Computed values

[rev-vdW-DF2] ordered W₀.₅Mo₀.₅N(100) surface (Imm2), t_film = 4.3 Å (remark: doubtful: it includes the strain energy of another functional's geometry): surface energy per unit area = 2.42 J/m^2
[DFT (PBEsol)] La1 Y1(101̄0) surface (P6₃/mmc), t_film = 12.7 Å: electronic density of states near the Fermi level (within about 0.2 eV) = 1.651 states/eV per atom
[PET-OMAD-S+D3(BJ) (machine-learned potential)] Sb2 Te3 (Pnma) (remark: without LO-TO splitting): highest optical phonon frequency at Γ = 161 cm-1; vs measured: Sb2 Te3 (rhombohedral, R-3m): highest zone-centre phonon = 165 cm⁻¹ (Raman spectroscopy)
[DFT (PBEsol)] O6 Ru1 Sn1 Sr2 (I4/m), vanadium on the Ru site, 1 of 4 replaced: substitution energy E_sub = -4.81 eV